{"formula": "Ga-Au-Bi compound GaAuBi2", "sg": "R3m, no. 160", "xc": "r²SCAN", "formation energy [eV per atom]": 0.13}
{"formula": "BaSnSeTe", "sg": "Pmm2, no. 25", "xc": "r²SCAN", "volume [Å³ per atom]": 37.7}
{"formula": "Ir-Rh compound Ir3Rh", "sg": "Pm-3m, no. 221", "xc": "PBEsol", "phonon-limited resistivity at 300 K [μΩ cm]": 4.9}
{"formula": "Nb-Ru compound NbRu2", "sg": "I4/mmm, no. 139", "xc": "HISS+SOC", "calculated band gap [eV]": 0.00}
{"formula": "Li3Sb", "sg": "Fm-3m", "case": "+1.2% shear strain between [110] and [001]", "xc": "RS-DDH", "calculated smallest direct gap [eV]": 3.040, "experimental value": "Li3Sb (Fm-3m): smallest direct gap = 3.1 eV (film, optical)"}
{"formula": "ThSe2Cl2", "sg": "C2/m", "xc": "HSE06+D3(BJ)", "remark": "without LO-TO splitting", "highest zone-center phonon [cm⁻¹]": 302}
{"formula": "ordered CaS0.5Se0.5", "sg": "R-3m, no. 166", "case": "under biaxial strain of +1.5% in the (0001) plane, other dimensions fixed", "xc": "r²SCAN", "energy relative to the unstrained cell [meV/atom]": 4.276, "mean in-plane stress, positive in tension [GPa]": 1.899}
{"formula": "TaWNb2S8 (tantalum tungsten niobium sulfide)", "sg": "P3m1, no. 156", "xc": "rVV10", "formation energy [eV per atom]": -1.08}